Task: estimate the r2SCAN+U result for Pb<sub>2</sub>Lu<sub>2</sub>Bi<sub>4</sub>O<sub>11</sub> (Cm).
Answer: density 9.37 g/cc and energy relative to the most stable decomposition products 71 meV/atom

Q: What does r2SCAN meta-GGA give for Nd2CuO4-type La<sub>2</sub>PdO<sub>4</sub>?
A: The E<sub>f</sub> is -2.82 eV/atom.

Q: What does r2SCAN meta-GGA give for the (110) surface of Ni5Ta11O32 (Cmmm)?
A: The specific surface energy is 1.35 J/m2.

Q: What does r2SCAN+rVV10 give for zinc hexafluorostannate (ZnSnF<sub>6</sub>) (Fm-3m)?
A: The average volume per atom is 15.6 Å3/atom.
Experimentally, ZnSnF6 (R-3) has a volume of 13.55 Å³/atom (diffraction).

Task: estimate the DD-r2SCANH with spin-orbit coupling result for Rb<sub>2</sub>Y<sub>3</sub>BO<sub>4</sub>N<sub>2</sub> (R-3m).
Answer: computed bandgap energy 5.23 eV

Q: What does r2SCAN meta-GGA give for LiCaGaAsS (R-3m)?
A: The shear modulus G is 42 GPa and the Young's modulus (Y) is 100 GPa.

Q: What does r2SCAN meta-GGA give for CsPd2Rh2O8 (P42/m) (remark: the magnetic order is undecided)?
A: The magnetization M is 0.08 Bohr magnetons per atom.

Task: estimate the r2SCAN meta-GGA result for VWHg (Pbcm).
Answer: density 14.04 g/cc, energy relative to the most stable decomposition products 304 meV/atom, cohesive energy per atom 4.12 eV/atom and N(E<sub>F</sub>) 0.49 per eV per atom

Task: estimate the r2SCAN meta-GGA result for AlP (P6cc).
Answer: average volume per atom 25.3 Å3/atom

Q: What does r2SCAN meta-GGA give for a (001)-oriented surface of NaV<sub>2</sub>O<sub>4</sub>F (Pmmn)?
A: The ionization potential (IP) is 3.97 eV.

Q: What does r2SCAN+rVV10 give for (S<sub>12</sub>)(CO<sub>2</sub>) (R-3m)?
A: The shear modulus G is 5 GPa and the Young's modulus (Y) is 13 GPa.

Task: estimate the r2SCAN meta-GGA result for CaMgAl<sub>2</sub>Si<sub>2</sub>N<sub>6</sub> (P2<sub>1</sub>).
Answer: magnetization M 0.00 Bohr magnetons per atom

Q: What does r2SCAN meta-GGA give for Hf<sub>4</sub>Ge<sub>4</sub>H (R3m)?
A: The magnetization M is 0.00 Bohr magnetons per atom.

Task: estimate the the study of adsorption in HSE06 (starting from r2SCAN's structures) result for a (0001)-oriented surface of V<sub>4</sub>Zn<sub>2</sub>C<sub>3</sub> (P-3m1).
Answer: E<sub>ads</sub> of CO (HSE06) -0.31 eV

Task: estimate the r2SCAN meta-GGA result for BaSrTi2Si2O10 (Pc).
Answer: E<sub>f</sub> -3.27 eV/atom

Q: What does r2SCAN meta-GGA give for Sr<sub>6</sub>Mn<sub>2</sub>TiGe<sub>3</sub>O<sub>18</sub> (P-3m1)?
A: The shear modulus G is 131 GPa and the Young's modulus (Y) is 319 GPa.